We ran DFT-r2SCAN on Mn2SbTe [P-6m2] (remark: the magnetic order is undecided) and found that its largest atomic moment is 4.21 μB, its magnetisation is 0.00 T, its size of the spin polarisation at Fermi level is 0.0 % and its lead of parallel spins over the best other order is -2 meV per magnetic atom.

When K2PdPt [Pmma] is calculated with optB86b-vdW (remark: the magnetic order is undecided), the largest atomic moment is 0.20 μB, the magnetisation is 0.02 T, the size of the spin polarisation at Fermi level is 9 % and the lead of parallel spins over the best other order is 3 meV per magnetic atom.

When Tm2CuO4 [I4/mmm, No. 139] is calculated with DFT-r2SCAN (remark: 4f moments left out), the largest atomic moment is 0.48 μB, the magnetisation is 0.00 T and the lead of parallel spins over the best other order is -46 meV per magnetic atom.

We ran DFT-PBE on InTh2N2 [I4/mmm, No. 139] and found that its largest atomic moment is 0.33 μB, its magnetisation is 0.00 T, its size of the spin polarisation at Fermi level is 0.0 % and its lead of parallel spins over the best other order is -15 meV per magnetic atom.

When LiMnSb [P6_3mc, No. 186] is calculated with r²SCAN+rVV10, the largest atomic moment is 4.18 μB, the magnetisation is 0.00 T and the lead of parallel spins over the best other order is -141 meV per magnetic atom.

We ran DFT-r2SCAN on Ca2NiH6 [Fm-3m] and found that its largest atomic moment is 0.94 μB, its magnetisation is 0.00 T, its size of the spin polarisation at Fermi level is 0.0 % and its lead of parallel spins over the best other order is -170 meV per magnetic atom.

We ran r²SCAN+rVV10 on RbLi6Te [P4/mmm, No. 123] and found that its largest atomic moment is 0.08 μB, its magnetisation is 0.04 T, its size of the spin polarisation at Fermi level is 1 % and its lead of parallel spins over the best other order is 14 meV per magnetic atom.

We ran r²SCAN+rVV10 on TlFeS2 [C2/m, No. 12] and found that its largest atomic moment is 3.14 μB, its magnetisation is 0.00 T and its lead of parallel spins over the best other order is -554 meV per magnetic atom. When it is measured, the ordered moment is 1.85 μB (for Fe, moment perpendicular to chain).

We ran DFT-r2SCAN on ScFeGa4Si [P4/mmm, No. 123] and found that its largest atomic moment is 1.73 μB, its magnetisation is 0.00 T, its size of the spin polarisation at Fermi level is 0.0 % and its lead of parallel spins over the best other order is -101 meV per magnetic atom.

When YNi5 [P6/mmm, No. 191] is calculated with r²SCAN+rVV10, the largest atomic moment is 0.51 μB, the magnetisation is 0.28 T, the size of the spin polarisation at Fermi level is 51 % and the lead of parallel spins over the best other order is 27 meV per magnetic atom.

We ran DFT-r2SCAN on MnCoAl2 [P4/mmm, No. 123] and found that its largest atomic moment is 2.90 μB, its magnetisation is 0.60 T, its size of the spin polarisation at Fermi level is 10 % and its lead of parallel spins over the best other order is 58 meV per magnetic atom.

When MnCuAs2 [P-3m1, No. 164] is calculated with DFT-r2SCAN, the largest atomic moment is 3.34 μB, the magnetisation is 0.00 T, the size of the spin polarisation at Fermi level is 0.0 % and the lead of parallel spins over the best other order is -21 meV per magnetic atom.

When NaN [Immm, No. 71] is calculated with DFT-r2SCAN, the largest atomic moment is 0.31 μB, the magnetisation is 0.00 T and the lead of parallel spins over the best other order is -121 meV per magnetic atom.

When BaCrTe2 [Cmcm, No. 63] is calculated with r²SCAN+rVV10, the largest atomic moment is 3.66 μB, the magnetisation is 0.00 T and the lead of parallel spins over the best other order is -46.7 meV per magnetic atom.

We ran DFT-r2SCAN on TiCrH3 [P4/nmm, No. 129] and found that its largest atomic moment is 2.37 μB, its magnetisation is 0.00 T, its size of the spin polarisation at Fermi level is 0.0 % and its lead of parallel spins over the best other order is -359 meV per magnetic atom.

When Fe2PdCu [I4/mmm, No. 139] is calculated with DFT-r2SCAN, the largest atomic moment is 3.11 μB, the magnetisation is 1.45 T and the size of the spin polarisation at Fermi level is 57 %.

We ran r²SCAN+U on CrTiO3 [Pna2_1, No. 33] and found that its largest atomic moment is 2.44 μB, its magnetisation is 0.00 T and its lead of parallel spins over the best other order is -12 meV per magnetic atom.

We ran DFT-r2SCAN on MgNi6CuN2 [Fm-3m, No. 225] (remark: the magnetic order is undecided) and found that its largest atomic moment is 0.16 μB, its magnetisation is 0.12 T, its size of the spin polarisation at Fermi level is 49 % and its lead of parallel spins over the best other order is 3 meV per magnetic atom.

When γ′-Ni3Al [Pm-3m] is calculated with DFT-r2SCAN, the largest atomic moment is 0.36 μB, the magnetisation is 0.24 T, the size of the spin polarisation at Fermi level is 60 % and the lead of parallel spins over the best other order is 27 meV per magnetic atom. In experiments on it, the ordered moment is 0.075 μB (cubic Cu3Au type (L1_2), for Ni, magnetisation) and the saturation moment per atom is 0.0575 μB (L12).

We ran r²SCAN+U on potassium iron(II) fluoride (KFeF3) [Cmmm, No. 65] and found that its largest atomic moment is 3.46 μB, its magnetisation is 0.00 T and its lead of parallel spins over the best other order is -43 meV per magnetic atom. In experiments on KFeF3 (perovskite, Pm-3m), the ordered moment is 4.4 μB (for Fe, neutron diffraction).

When Co2Ni2CuBe2 [I4/mmm] is calculated with DFT-r2SCAN (remark: the magnetic order is undecided), the largest atomic moment is 1.57 μB, the magnetisation is 0.56 T, the size of the spin polarisation at Fermi level is 39 % and the lead of parallel spins over the best other order is 0.0 meV per magnetic atom.

We ran DFT-r2SCAN on CeRuH3 [Pm-3m, No. 221] and found that its largest atomic moment is 0.99 μB, its magnetisation is 0.24 T, its size of the spin polarisation at Fermi level is 41 % and its lead of parallel spins over the best other order is 8 meV per magnetic atom.

We ran r²SCAN+rVV10 on Ca2RuRh3 [R-3m, No. 166] and found that its largest atomic moment is 1.16 μB, its magnetisation is 0.19 T, its size of the spin polarisation at Fermi level is 11 % and its lead of parallel spins over the best other order is 41 meV per magnetic atom.

When NaOsO3 [Cmcm] is calculated with DFT-r2SCAN, the largest atomic moment is 1.17 μB, the magnetisation is 0.00 T and the lead of parallel spins over the best other order is -95 meV per magnetic atom. Experimentally, NaOsO3 (Pnma) has an ordered moment of 1 μB (for Os, by neutrons and x-rays).

When Zr6IrIn2 [P-62m, No. 189] is calculated with DFT-r2SCAN (remark: the magnetic order is undecided), the largest atomic moment is 0.09 μB, the magnetisation is 0.06 T, the size of the spin polarisation at Fermi level is 18 % and the lead of parallel spins over the best other order is 1.3 meV per magnetic atom.

When U3ZrSb5 [P6_3/mcm, No. 193] is calculated with r²SCAN+rVV10, the largest atomic moment is 2.52 μB, the magnetisation is 0.40 T, the size of the spin polarisation at Fermi level is 72 % and the lead of parallel spins over the best other order is 7 meV per magnetic atom.

We ran DFT-r2SCAN on MnFeCoSi [F-43m, No. 216] and found that its largest atomic moment is 2.82 μB, its magnetisation is 1.08 T, its size of the spin polarisation at Fermi level is 98 % and its lead of parallel spins over the best other order is 59 meV per magnetic atom. Experimentally, MnFeCoSi (F-43m) has an ordered moment of 2.22 μB (polycrystal, for Mn, 295 K, XMCD sum rules) and a saturation moment per atom of 1.012 μB (5 K, SQUID magnetometry).

When Li2Th3Si3H [P-62m, No. 189] is calculated with DFT-r2SCAN, the largest atomic moment is 0.04 μB, the magnetisation is 0.07 T and the size of the spin polarisation at Fermi level is 70 %.

We ran DFT-r2SCAN on TaVRu2 [Fm-3m, No. 225] and found that its largest atomic moment is 1.57 μB, its magnetisation is 0.00 T, its size of the spin polarisation at Fermi level is 0.0 % and its lead of parallel spins over the best other order is -121.1 meV per magnetic atom.

We ran DFT-r2SCAN on LiMnSe2 [P-6m2, No. 187] and found that its largest atomic moment is 4.07 μB, its magnetisation is 0.55 T, its size of the spin polarisation at Fermi level is 58 % and its lead of parallel spins over the best other order is 37 meV per magnetic atom.

We ran r²SCAN+rVV10 on Ba2SrHg2 [P4/mbm] and found that its largest atomic moment is 0.10 μB, its magnetisation is 0.04 T and its size of the spin polarisation at Fermi level is 11 %.

When Co2NiBe3 [P-3m1, No. 164] is calculated with DFT-r2SCAN (remark: the magnetic order is undecided), the largest atomic moment is 0.24 μB, the magnetisation is 0.00 T, the size of the spin polarisation at Fermi level is 0.0 % and the lead of parallel spins over the best other order is -1 meV per magnetic atom.